Compound, Space group, Case, Theory, Result, experiment
KSr2AsBr2, P-6m2, -, PET-MAD-S 1.6 (machine-learned potential), lowest zone-center optical phonon frequency (negative if imaginary) 51.86 cm^-1, -
ordered Zr0.5Hf0.5Si, Pmmm, -, r2SCAN+rVV10, average volume per atom 17.8 Å³ per atom, -
nickel diantimonide, Pnnm, -, r2SCAN, a-axis lattice constant 5.212 Å; b 6.310 Å; unit cell dimension c 3.855 Å; theoretical density 7.916 g cm⁻³; average nearest-neighbor distance 2.540 Å; d_min(Sb–first shell) 2.540 Å, "a = 5.184, b = 6.318, c = 3.481 Å (diffraction, on the paper's own axes), density = 8 g/cm³ (nisbite, calculated from X-ray cell)"
MoSeTe, P-6m2, +2.25% biaxial strain in the (0001) plane, rev-vdW-DF2, out-of-plane strain normal to (0001) -1.058 %, -